crystal; symmetry; case; theory; remark; result; observed
Rb3Na2Br5; I4/mmm, tetragonal; at a pressure of 2 GPa; GGA-PBE; -; m_e* 0.37 m0; -
NbWS3Te; P3m1, trigonal; +0.8% (0001) biaxial strain; PBE+D3(BJ); -; "density of electronic states g(E) within roughly 0.2 eV on either side of the Fermi level 0.471 states/eV per atom; strain energy per atom 1.655 meV/atom; direction-averaged in-plane stress σ_ip (positive for tension) 1.828 GPa"; -
Ba2NbSnO6; P4/mmm, tetragonal; at a pressure of 10 GPa; GGA-PBE; -; atomic volume 13.7 A^3/atom; -
MgSnSiO5; Amm2, orthorhombic; +1.6% uniaxial deformation along [001]; r2SCAN+SOC; -; "directionally averaged hole effective mass (harmonic mean) 2.773 m0; strain energy per atom 1.865 meV/atom; tension-positive uniaxial stress 3.338 GPa"; -
theta-TaN; P-6m2, hexagonal; +1.2% (0001) biaxial strain; MACE-MPA-0 (machine-learned potential); -; lowest ω_opt(Γ) (< 0 if imaginary) 413.3 cm⁻¹; -
ferberite (FeWO4); P2/c; -0.8% uniaxial strain along [001]; GGA-PBE; -; "density of electronic states g(E) within roughly 0.4 eV on either side of the Fermi level 0.450 states/eV per atom; spin polarisation of the electronic states near the Fermi level -99.87 %; maximum site-projected spin moment 3.569 Bohr magnetons; strain energy per atom 0.511 meV/atom; tension-positive uniaxial stress -1.662 GPa"; FeWO4 (P2/c): ordered moment = 4.75 μB (for Fe, at 30 K, by neutron diffraction, on a powder)
TaTiWC3; Imm2; -; MACE-MPA-0 (machine-learned potential); -; K_0 338 GPa; -
GeSb2S2Te2; R3m; -; rev-vdW-DF2; -; "a 4.072 Å; length of lattice vector c 38.41 Å; ρ_calc 5.738 g/cm3; nearest-neighbor distance averaged over all atoms 2.818 Å"; -
In3AlN4; Pm, monoclinic; -2% uniaxial deformation along [100]; mBJ; -; calculated E_g^dir 1.475 eV; -
CaMg14Nb; P-6m2, hexagonal; under biaxial strain of +1.6% in the (0001) plane, other dimensions fixed; r2SCAN+D3(BJ); -; "density of electronic states g(E) within roughly 0.4 eV on either side of the Fermi level 0.565 states/eV per atom; strain energy per atom 3.846 meV/atom; direction-averaged in-plane stress σ_ip (positive for tension) 1.638 GPa"; -
SnGeSi; Imm2; -; AM05; -; calculated energy band gap 0.00 eV; -
SnSi4Ge5; Imm2; -; GGA-PBE; doubtful; m_e* 0.27 m0; -